Computed values

Task: estimate the rVV10 result for S₅SeV₃ (Cm).
Answer: volume 18 Å³/atom

Q: What does r2SCAN+D3(BJ)-ATM give for C₂N₂NbZr₃ (P-6m2)?
A: The volume is 12 Å³/atom.

Q: What does HSE06+D3 give for I₂Sr₂Te (P-3m1) (+2% (0001) biaxial strain)?
A: The volume is 44 Å³/atom.

Task: estimate the LDA result for Ru3NiSi2 (P-4m2).
Answer: volume 14 Å³/atom

Task: estimate the HISS result for CoO₂Pt (R-3m) (+3% (10-10) biaxial strain).
Answer: volume 10 Å³/atom

Q: What does LDA give for zinc-blende MgTe (+2.4% (001) biaxial strain)?
A: The volume is 33 Å³/atom.
In experiments on unstrained MgTe (P63mc), the volume is 33.00 Å³/atom (diffraction).

Q: What does r2SCAN+D3(BJ)-ATM give for CCl₂F₂ (Fdd2) (at 1.5 GPa)?
A: The volume is 17 Å³/atom.

Task: estimate the r²SCAN result for CdN₂Ta (P4/mmm).
Answer: volume 12 Å³/atom

Q: What does PET-OMat-S (machine-learned potential) give for Hf3TiRh4P4 (P-43m)?
A: The volume is 17 Å³/atom.

Q: What does HISS give for B2 AlCo (remark: doubtful)?
A: The volume is 11 Å³/atom.

Q: What does PBEsol give for LaMoO₆Ra₂ (Fm-3m) (-1% (001) biaxial strain)?
A: The volume is 16 Å³/atom.

Q: What does LAK give for PbSc (Cmcm)?
A: The volume is 27 Å³/atom.